DFT results

Crystal; Symmetry; Case; Functional; Remark; Result; experimental value
LiCu3; Pmm2; on the lattice of PdCu3; DFT-PBEsol; doubtful; avg. Fermi velocity v_F 8.290 10⁵ m/s; -
RhPtAl2; Cmmm; lattice parameters set to RhNiAl2 values; HSE03; doubtful: it relaxed to a cell whose proportions differ from the given one's by over 8%; theoretical E_g 0.0 eV; -
Sc2Pb; P6_3/mmc; lattice parameters set to Sc2Sn values; HSE12+SOC; -; theoretical E_g 0.0 eV; -
Ti2Os3P2; R3m; -; DFT-r2SCAN; doubtful: the gap is so narrow that the bands may be inverted; electron effective mass m* 0.55 mₑ; -
HfGeAs; P4/nmm; -; DFT-r2SCAN; -; formation energy from the elements -0.7 eV atom⁻¹; -
CsMg2Hg2As3; Pmmm; -; DFT-PBEsol; -; K_0 30 GPa; -
La2InGe3Al4; Amm2; -; DFT-r2SCAN; -; cell volume per atom 21 Å³ per atom; -
LuZrZnCd; I4/mmm; -; DFT-r2SCAN; -; formation energy from the elements -0.2 eV atom⁻¹; -
LuSbO4; C2/m; -; DFT-r2SCAN; -; static dielectric constant κ 10; -
Pd7Ag; Fm-3m; -; rev-vdW-DF2; -; formation energy from the elements 0.0 eV atom⁻¹; -
VSiO2; R-3m; -; r2SCAN+rVV10; -; "N(E) within ~0.2 eV of E_F 0.606 states/eV per atom; avg. Fermi velocity v_F 3.928 10⁵ m/s"; -
wurtzite aluminum arsenide; P6_3mc; -1.2% uniaxial deformation along [0001]; DFT-r2SCAN; -; "energy difference ΔE with respect to the unstrained lattice 1.556 meV atom⁻¹; uniaxial stress σ (positive in tension) -1.811 GPa"; -
MgGaAlSe2Te2; P1; -; DFT (LDA); -; electron effective mass m* 0.17 mₑ; -
CaPdAu6; I4/mmm; -; DFT-r2SCAN; -; lowest optical phonon frequency at Γ (imaginary shown as negative) 47.10 cm⁻¹; -
SrCaBr2; R-3m; -; WC; -; theoretical E_g 0.0 eV; -
CdZnGeS4; I-4; -; PET-OMat-S+D3(BJ) (machine-learned potential); without LO-TO splitting; highest phonon wavenumber at q = 0 (without LO–TO splitting) 386 cm⁻¹; -
TbRu2B2; I4/mmm; -1% uniaxial deformation along [110]; DFT-PBEsol; without LO-TO splitting; highest phonon wavenumber at q = 0 (without LO–TO splitting) 564 cm⁻¹; -
Si5C; P-6m2; -3% uniaxial deformation along [1-100]; DFT-r2SCAN; without LO-TO splitting; highest phonon wavenumber at q = 0 (without LO–TO splitting) 736 cm⁻¹; -
ω-titanium; -; +1.5% axial strain along [0001] at fixed cross-section; DFT (LDA); -; lowest optical phonon frequency at Γ (imaginary shown as negative) 123.6 cm⁻¹; -
SrTiPt2Al; I-4m2; -; MACE-MPA-0 (machine-learned potential); -; formation energy from the elements -0.9 eV atom⁻¹; -
LaIrPt; P-6m2; -; DFT-r2SCAN; -; formation energy from the elements -0.9 eV atom⁻¹; -
TaMo2S5Se; P3m1; -; r2SCAN+D3(BJ); -; lowest optical phonon frequency at Γ (imaginary shown as negative) 22.64 cm⁻¹; -
rocksalt aluminum nitride; -; (001) in-plane biaxial strain of -2.4%; r2SCAN+D3(BJ)-ATM; -; cell volume per atom 8 Å³ per atom; unstrained AlN (P63mc): volume = 10.43 Å³/atom (diffraction)
TiNiIn5; P4/mmm; -; HSE12; -; theoretical E_g 0.0 eV; -